Computed values

Cu2ZnGeTe4 (Aem2) by r²SCAN -> ΔEf -0.19 eV atom⁻¹
MgMnSi (P4/nmm) by HSE -> density of electronic states g(E) within roughly 0.2 eV on either side of the Fermi level 0.292 states/eV per atom, spin polarisation near the Fermi level 8.65 %, maximum spin magnetic moment on a single atom 3.351 Bohr magnetons
As₃GaIn₂ (I4/mmm) by HSE -> theoretical band gap Eg 0.00 eV
Ga3Al3P4N2 (P3m1), -3.6% biaxial strain in the (11-20) plane, other dimensions held by HSE -> theoretical min. direct gap 0.691 eV, strain-induced change in total energy 40.67 meV atom⁻¹, ⟨σ∥⟩ (tension positive) -11.52 GPa
Nb3InN (Cmcm) by HSE -> ΔEf -0.56 eV atom⁻¹
HfLu₃N₄Sc (Cm) by optPBE-vdW -> density of electronic states g(E) within roughly 0.2 eV on either side of the Fermi level 0.317 states/eV per atom
scheelite-type calcium wolframate, +3% equibiaxial strain in (100) by GGA-PBEsol -> V/N 13.2 Å³/atom; vs experiment: unstrained CaWO4 (I41/a): volume 13.03 Å³/atom (diffraction)
NiP₃Si₂ (Cm), Imm2 ordering by MACE-MPA-0 (machine-learned potential) -> V/N 17.2 Å³/atom
Ta₆W (C2/m) by SevenNet-l3i5 (machine-learned potential) -> V/N 18.0 Å³/atom
CsCl-type BiTh by GGA-PBEsol -> a-axis length 3.886 angstrom, density 12.47 g/cm3, average distance from each atom to its closest neighbor 3.366 angstrom, min. NN distance for Bi 3.366 angstrom; vs experiment: a = 3.909 Å (quoted from Borzone et al.)
BaRuO4 (I41/a), on the lattice of CaRuO4 by r²SCAN -> magnetic moment 0.33 Bohr magnetons per atom
F₈SnSr₂ (C2/m) by PET-MAD-S 1.6+D3(BJ) (machine-learned potential) -> shear modulus (VRH average) 23.33 GPa, VRH Young's modulus 62.12 GPa, νH 0.331, isotropic aggregate VP 4.636 km/s, isotropic aggregate VS 2.330 km/s, Debye temperature from elastic constants 310.9 K
Bi₂LaMg (I4/mmm) by PBEsol+SOC (remark: doubtful) -> density of electronic states g(E) within roughly 0.2 eV on either side of the Fermi level 0.572 states/eV per atom
GdPd₂Si₂ (I4/mmm), -4.5% [001] uniaxial strain by HSE03 -> magnetic moment 1.42 Bohr magnetons per atom
HfTaVN3 (P3m1) by r²SCAN -> density of electronic states g(E) within roughly 0.2 eV on either side of the Fermi level 0.574 states/eV per atom
AgGaO₈Se₂ (C2/m) by GGA-PBEsol -> ΔEf -0.85 eV atom⁻¹
C₃GeSi₂ (Cm), -1.6% equibiaxial strain in (100) by HSE -> theoretical min. direct gap 2.485 eV
ordered Hg₀.₇₅Zn₀.₂₅Se₀.₅Te₀.₅ (R3m), in the Cd₃ZnSe₂Te₂ lattice by PET-OMat-S (machine-learned potential) -> shear modulus (VRH average) 14.44 GPa, VRH Young's modulus 38.92 GPa, C11 65.72 GPa, C12 31.62 GPa, C13 28.40 GPa, C33 73.50 GPa
Mg2PbCl6 (P-31m), +1.5% biaxial strain in the (0001) plane by GGA-PBEsol (remark: doubtful) -> hole effective mass (harmonic mean over directions) 1.185 m_0
MgPbSnTe₃ (Imm2), +1% equibiaxial strain in (100) by vdW-DF2 -> strain-induced change in total energy 1.265 meV atom⁻¹, ⟨σ∥⟩ (tension positive) 0.560 GPa
Sb2S3, sheet, +0.8% uniaxial strain along a shortest lattice vector by GGA-PBEsol -> E_vac − E_VBM 5.39 eV
Hg4Zn3Se2Te5 (R3m), +4.5% shear strain between [1-100] and [0001] by r²SCAN -> average distance from each atom to its closest neighbor 2.656 angstrom, distance from mercury to the closest atom in its first coordination shell 2.652 angstrom, distance from Hg to its farthest first-shell neighbor 2.835 angstrom
CdCu₂Se₂SiTe₂ (C2) by SevenNet-0 (machine-learned potential) -> ΔEf -0.29 eV atom⁻¹
AuMgSc (P6̄2m) by DFT-LDA -> theoretical band gap Eg 0.00 eV
TaCo4Al5 (P4/mmm), -0.5% biaxial strain in the (001) plane by r²SCAN -> density of electronic states g(E) within roughly 0.2 eV on either side of the Fermi level 0.387 states/eV per atom, strain-induced change in total energy 0.693 meV atom⁻¹, ⟨σ∥⟩ (tension positive) -1.796 GPa
MgCd2SSe2 (Imm2) by PET-OMat-S (machine-learned potential) -> ΔEf -0.86 eV atom⁻¹
HfPt₂Se₈Sn (P2/m), +0.75% equibiaxial strain in (001) by rev-vdW-DF2 -> V/N 23.6 Å³/atom
uranium nitride chloride (UNCl) (P4/nmm) by OFR2 -> magnetic moment 0.67 Bohr magnetons per atom
Pt₆SnW (P4/mmm) by r²SCAN -> density of electronic states g(E) within roughly 0.2 eV on either side of the Fermi level 0.791 states/eV per atom
O₉Sc₄Sr₃ (R3) by rigid-ion Morse (force field) (remark: doubtful) -> shear modulus (VRH average) 61.73 GPa, VRH Young's modulus 160.2 GPa, C11 228.1 GPa, C12 99.65 GPa, C13 67.25 GPa, C33 260.5 GPa
MgNi2O3 (C2/m) by rigid-ion Morse (force field) -> V/N 9.3 Å³/atom
Cd₃Ga₃O₁₄SbSi₂ (P321) by G0W0+BSE -> 589 nm reflectivity 9.832 %, refractive index at 589 nm 1.914